AgBiW2O8 (space group I-4) was studied in r²SCAN, where its magnetization M equals 0.00 Bohr magnetons per atom. Within GGA-PBE, ThGa2 (space group P6/mmm) is found to have a magnetization M of 0.00 Bohr magnetons per atom. Within HSE06+D3, alpha-ZrNCl (space group Pmmn) is found to have a computed VBM–CBM gap of 2.94 eV. Experiment gives ZrNCl (R-3m) a band gap of 2.5 eV. Within r²SCAN, Ba3CaPo2S3 (space group P63/mcm) is found to have a ρ of 5.36 g/cm3, an E_compound − E_competing phases of 89 meV atom⁻¹, a cohesive energy (E_coh) of 4.34 eV per atom and a DOS at E_F of 0.29 per eV per atom. a (131)-oriented LaIrSi2 surface (space group Cmcm) was studied in r²SCAN, where its workfunction equals 3.67 eV. Within HSE06+D3, ThZnAsN (space group R-3m) is found to have a computed VBM–CBM gap of 0.90 eV. a (100)-oriented Th3Ge2 surface (space group P4/mbm) was studied in r²SCAN, where its γ_surf equals 1.34 J/m2. TlBi2O2Cl5 (space group C2221) was studied in HSE06+D3, where its formation energy from the elements equals -1.12 eV per atom. Within BEEF-vdW, LiCuTa2S4 (space group R-3m) is found to have a formation energy from the elements of -1.01 eV per atom. Within HSE, CaAl2Si2-type BaMg2As2 (space group P-3m1) is found to have a magnetization M of 0.00 Bohr magnetons per atom. Within r²SCAN+rVV10, PtO2N2Cl6 (space group P21/c) is found to have a magnetization M of 0.00 Bohr magnetons per atom. alpha-TiNI (space group Pmmn) was studied in vdW-DF3-opt2, where its magnetization M equals 0.00 Bohr magnetons per atom.